AM05 predicts that W3MoN4 (Pm, No. 6) (remark: doubtful: it includes the strain energy of another functional's geometry) has a formation energy of -0.33 eV/atom.

mBEEF gives YBiO4 (C2/c, No. 15) (remark: doubtful: it includes the strain energy of another functional's geometry) a formation energy of -2.24 eV/atom.

PET-OMat-S (machine-learned potential) gives LiSrSb (P4/nmm) a formation energy of -0.95 eV/atom.

DFT-r2SCAN predicts that AgCu (Amm2, No. 38) has a formation energy of 0.37 eV/atom.

DFT-r2SCAN gives RuW2C2N (Amm2, No. 38) a formation energy of -0.04 eV/atom.

PET-MAD-S 1.6 (machine-learned potential) gives NaYIn2Cl6 (R3, No. 146) a formation energy of -1.88 eV/atom.

DFT-HSE06 predicts that NiAuIn4 (P4/mmm) has a formation energy of -0.23 eV/atom.

PET-OMAD-S (machine-learned potential) predicts that Sc6Sb2PS3 (C2/m, No. 12) has a formation energy of -1.58 eV/atom.

r2SCAN+rVV10 gives 2-MnP4 a formation energy of -0.39 eV/atom.

DFT-r2SCAN predicts that Rb2TeCl4I2 (I4/m, No. 87) has a formation energy of -1.33 eV/atom.

DFT-HSE06 predicts that NaBaTi2O6 (P4/mmm, No. 123) has a formation energy of -2.68 eV/atom.

DFT-PBEsol predicts that Al2CTe (I-42d) has a formation energy of -0.15 eV/atom.

DFT-HSE06 predicts that HfZrSn2As2 (P4mm) has a formation energy of -0.57 eV/atom.

DFT-HSE06 gives Ni2AgIn (P4/mmm, No. 123) a formation energy of 0.01 eV/atom.

optB86b-vdW gives Sb2O5 (C2/c) (remark: doubtful: it includes the strain energy of another functional's geometry) a formation energy of -1.44 eV/atom. In experiments on Sb2O5 (C2/c), the formation enthalpy is -971.9 kJ/mol (298 K, Barin thermochemical tables).

vdW-DF2 gives LuMgNO (P4/mmm) (remark: doubtful: it includes the strain energy of another functional's geometry) a formation energy of -2.42 eV/atom.

DFT-HSE06 predicts that CaInO2Br (C2/m, No. 12) has a formation energy of -2.11 eV/atom.

PBEsol+D3(BJ) predicts that Zn2SnO4 (Cmmm, No. 65) (remark: doubtful: it includes the strain energy of another functional's geometry) has a formation energy of -1.58 eV/atom.

AM05 gives InGa2Al2As5 (Imm2, No. 44) a formation energy of -0.32 eV/atom.

DFT (LDA) predicts that Cd4SSe3 (Pmmm, No. 47) (remark: doubtful: it includes the strain energy of another functional's geometry) has a formation energy of -0.48 eV/atom.

DFT-PBEsol predicts that GaPd2Cu (Fm-3m, No. 225) has a formation energy of -0.49 eV/atom.

DFT-PBEsol predicts that Sc3GaO (Pm-3m, No. 221) has a formation energy of -1.62 eV/atom.

DFT-r2SCAN predicts that Pb4Se3Te (Cmmm, No. 65) has a formation energy of -0.63 eV/atom.

SevenNet-0 (machine-learned potential) predicts that Hf2Ti3VIn2C2 (Fmmm, No. 69) has a formation energy of -0.51 eV/atom.

TPSS gives AgAlO2 (P63/mmc) a formation energy of -2.03 eV/atom.

LAK predicts that InGa2NAs2 (Imm2, No. 44) (remark: doubtful: it includes the strain energy of another functional's geometry) has a formation energy of -0.22 eV/atom.

vdW-DF-cx predicts that Mg3Cd2Se5 (I-4m2, No. 119) has a formation energy of -0.96 eV/atom.

MS2 predicts that AlGa3P2Sb2 (C2, No. 5) (remark: doubtful: it includes the strain energy of another functional's geometry) has a formation energy of -0.29 eV/atom.

DFT-PBEsol predicts that Sn5S4Te (C2/m, No. 12) has a formation energy of -0.42 eV/atom.

MACE-MPA-0 (machine-learned potential) predicts that Ag8CuNi (Cmmm) has a formation energy of 0.08 eV/atom.

DFT-r2SCAN predicts that Pd3Ge2 (P-3m1, No. 164) has a formation energy of -0.31 eV/atom.

r2SCAN+rVV10 gives Al8P4As3Sb (P3m1, No. 156) a formation energy of -0.58 eV/atom.